DFT results

PBE run on SrPd2Ge2 in I4/mmm finished: density of electronic states g(E) within roughly 0.2 eV on either side of the Fermi level = 0.564 states/eV per atom
r2SCAN+D3(BJ) run on 6H-silicon carbide, initially P63mc, polymorph 2 finished: atomic volume = 10.3 Å³/atom [measured: volume 10.36 Å³/atom (6-layer polytype, diffraction)]
PBE run on GaInPAs in No. 160 finished: lattice parameter a = 4.135 Å, cell length c = 40.70 Å, ρ = 4.801 g/cm3, mean nearest-neighbour (NN) spacing = 2.479 Å
PBEsol run on YTaO4 (yttrium tantalate) in No. 115 finished: lattice parameter a = 3.556 Å, cell length c = 5.335 Å, ρ = 8.217 g/cm3, mean nearest-neighbour (NN) spacing = 2.097 Å, shortest interatomic distance involving Ta = 2.022 Å [measured: YTaO4 (phase not stated): density 7.5 g/cm³ (Nb-activated phosphor)]
PBE+D3(BJ) run on NaSb2NbO6 in No. 99, under 4 GPa pressure finished: harmonic average of the effective mass of holes over crystal directions = 1.013 m0
MACE-MPA-0 (machine-learned potential) run on ZnSnSe2 in No. 166 finished: atomic volume = 23.3 Å³/atom
PBEsol run on NaGaO2 (sodium gallate) in No. 166 (remark: doubtful) finished: harmonic average of the effective mass of holes over crystal directions = 1.329 m0
SevenNet-l3i5 (machine-learned potential) run on K2Na2OI2 in I4/mmm finished: atomic volume = 32.4 Å³/atom
PET-OMat-S (machine-learned potential) run on NbScGe2 in No. 38 finished: bulk modulus K = 109 GPa
PBEsol run on AlGa2As3 in No. 44, (001) in-plane biaxial strain of +4.5% (remark: without LO-TO splitting) finished: highest phonon wavenumber at q = 0 (without LO–TO splitting) = 330 cm^-1
PBE run on Bi4V5Sb5 in No. 85 finished: ΔHf = 0.15 eV/atom
PET-OMat-S+D3(BJ) (machine-learned potential) run on Ru4Ge3Si in R3 finished: stiffness matrix element C44 = 71.00 GPa, VRH Poisson's ratio = 0.308, longitudinal wave velocity of the polycrystalline aggregate = 5.568 km/s, S-wave velocity of the polycrystalline material = 2.931 km/s, ΘD (elastic) = 406.7 K